[DFT-PBEsol] scheelite-type YAsO4 in I4_1/a, tetragonal: calculated minimum direct band gap = 3.773 eV
[PBE+U] SrCa3CrO6 in C2/c, monoclinic: lattice parameter a = 10.41 Å, unit-cell edge length b = 8.962 Å, lattice parameter c = 6.382 Å, interaxial angle β in the conventional cell = 91.70 deg
[PBE+D3] Ag2Li2Cl3Br in Pmm2, orthorhombic: directionally averaged hole effective mass (harmonic mean) = 0.995 m_e
[DFT-PBEsol] HfTiN in Cmmm, orthorhombic, under biaxial strain of -2% in the (100) plane: lattice parameter a = 7.033 Å, unit-cell edge length b = 7.357 Å, lattice parameter c = 3.064 Å, ρ = 10.07 g/cm3, mean distance to the closest neighbouring atom = 2.107 Å, smallest first-neighbour distance of nitrogen = 2.079 Å
[DFT (LDA)] Cu2ScGaO4 in P-3m1, trigonal: formation energy from the elements = -2.06 eV/atom
[DFT-PBEsol] Cu2ScAlO4 in P2/m, monoclinic: bulk modulus B = 162 GPa
[WC] CuCo3PtNi3 in P-4m2, tetragonal: DOS within ~0.2 eV of EF = 1.148 states/eV per atom, near-EF spin polarization = -67.63 %, largest local magnetic moment (spin contribution) = 1.779 μ_B
[DFT-PBE] GdAlO3 in R-3c, rhombohedral, uniaxially strained by +3% along [1-100] (remark: doubtful: the cells may differ in a second way, such as a distortion that only some of them made, so their differences needn't come from the stated change): average transverse strain = -0.623 %
[PBE+D3(BJ)] α-CaAlF5 in C2/c, monoclinic, under +3% shear between [001] and [010]: CBM effective mass = 0.57 m_e
[rev-vdW-DF2] LaTa3O9 in C2/m (remark: doubtful): directionally averaged hole effective mass (harmonic mean) = 1.586 m_e
[DFT-PBE] L12 Ni3Pt in Pm-3m, +2.25% biaxial strain in the (001) plane, other dimensions held: DOS within ~0.2 eV of EF = 1.685 states/eV per atom, mean magnitude of the group velocity on the Fermi surface = 2.439 10⁵ m/s, near-EF spin polarization = -71.44 %, largest local magnetic moment (spin contribution) = 0.749 μ_B, energy difference ΔE with respect to the unstrained lattice = 15.81 meV/atom, average of the two in-plane principal stresses (tension taken as positive) = 8.908 GPa
[PET-OMat-S (machine-learned potential)] Ta2O5 in Pmm2, orthorhombic, uniaxially strained by -2.4% along [010]: volume = 12.6 Å³/atom; vs measured: unstrained Ta2O5 (Pmmm): volume = 12.73 Å³/atom (diffraction)